Calculated properties

Task: estimate the r2SCAN+rVV10 result for RbY3Te5 [C2/m].
Answer: total magnetic moment per atom 0.00 Bohr magnetons per atom

Q: What does r²SCAN give for shandite Co3Sn2S2?
A: The mean atomic volume is 15.4 Å³/atom.
Experimentally, it has a volume of 15.54 Å³/atom (diffraction).

Task: estimate the PBE result for K2Mg4SnSb2 [I4/mmm].
Answer: total magnetic moment per atom 0.00 Bohr magnetons per atom

Task: estimate the r2SCANh result for CaBe4O5 [C2].
Answer: total magnetic moment per atom 0.00 Bohr magnetons per atom